Simulation summary

## monoclinic Ca1 I4 Sn1 (C2/m, no. 12)
r2SCAN+rVV10 results
formation energy: -1.46 eV per atom

## CuBiS2 (Pnma)
HSE06 hybrid DFT results
computed band gap: 1.34 eV
lab value: band gap = 1.65 eV

## Sn2Ge5Si (P3m1), -1.5% uniaxial strain along [0001]
AM05 results
volume: 25.4 Å³ per atom

## tetragonal Hf1 N2 O1 Zr1 (I4mm, no. 107), pressure: 9 GPa
r2SCAN meta-GGA results
volume: 16.7 Å³ per atom

## tetragonal Hf2 Nb1 Sb1 (P4/mmm, no. 123)
rVV10 results
volume: 21.3 Å³ per atom

## Cs2MgI4 (I4/mmm)
r2SCAN meta-GGA results
mean electronic relative permittivity: 3.168
long-wavelength refractive index (mean over directions): 1.780
birefringence (extraordinary less ordinary index): -0.030

## tetragonal Ag1 Au3 Zn2 (P4/mmm, no. 123)
AM05 results
computed band gap: 0.00 eV

## Al3N2As (P3m1), on the lattice of Ga3N2As
DFT (PBEsol) results
lowest optical phonon at the zone centre (negative if imaginary): 40.08 cm⁻¹

## orthorhombic Ag1 Al2 La1 Zn1 (Imm2, no. 44)
DFT (PBEsol) results
bulk modulus: 82 GPa

## tetragonal Cu1 In1 Sn1 (P4/nmm, no. 129)
HSE12 results
density of states within about 0.2 eV of the Fermi level: 0.322 states/eV per atom

## triclinic Cu4 S3 Se5 Si2 Zn2 (P1, no. 1), under +6.75% shear between [001] and [100]
PBE0 results
computed smallest direct gap: 2.738 eV

## NbPd2 (Immm)
OFR2 results
density of states within about 0.2 eV of the Fermi level: 0.609 states/eV per atom
mean Fermi velocity: 5.567 10⁵ m/s

## orthorhombic Ag1 Mo1 Ta1 W1 (Cmm2, no. 35)
PET-OMat-S (machine-learned potential) results
lowest optical phonon at the zone centre (negative if imaginary): 26.20 cm⁻¹

## RuCu (Amm2)
DFT (PBEsol) results
volume: 12.5 Å³ per atom

## trigonal C2 Ga2 Hf1 V3 (P3m1, no. 156)
DFT-LDA results
computed band gap: 0.00 eV

## quaternary Heusler MnCoNiSn
SCAN results
remark: doubtful: it includes the strain energy of another functional's geometry
formation energy: -0.28 eV per atom

## rhombohedral Co3 Cu1 Ti2 (R-3m, no. 166)
DFT (PBEsol) results
density: 7.704 g/cm³
mean distance to the nearest neighbour: 2.463 Å
lattice constant a: 4.704 Å
lattice constant c: 11.34 Å
mean distance from the Ti site to its 16 nearest neighbours: 2.774 Å

## trigonal beryllium selenide (P-3m1, no. 164)
LDA (VWN) results
remark: doubtful: it includes the strain energy of another functional's geometry
energy relative to the zinc blende structure: 107.6 meV/atom

## monoclinic Al3 Mo2 (C2/m, no. 12)
SevenNet-l3i5 (machine-learned potential) results
remark: doubtful: it relaxed to a cell whose proportions differ from the given one's by over 8%
lowest optical phonon at the zone centre (negative if imaginary): 119.5 cm⁻¹

## tetragonal Cu1 P1 S3 (P42/mnm, no. 136), +1.2% [001] uniaxial strain
r2SCAN meta-GGA results
mean transverse strain: -0.636 %

## open-framework silicon (Si24), under +1.12% shear between [010] and [001]
spline MEAM (force field) results
energy relative to the unstrained cell: 0.270 meV/atom
shear stress: 0.365 GPa

## Ga4NP2As (I-42m), +5.4% shear strain between [110] and [001]
r2SCAN meta-GGA results
energy relative to the unstrained cell: 13.68 meV/atom
shear stress: 4.474 GPa

## Ca2MgTe3 (Cmcm)
DFT-LDA results
remark: doubtful: it includes the strain energy of another functional's geometry
formation energy: -1.26 eV per atom

## B1 cesium fluoride, -0.8% [001] uniaxial strain
PET-OMAD-S (machine-learned potential) results
volume: 26.2 Å³ per atom
lab value: unstrained CsF (Fm-3m): volume = 27.11 Å³/atom (diffraction)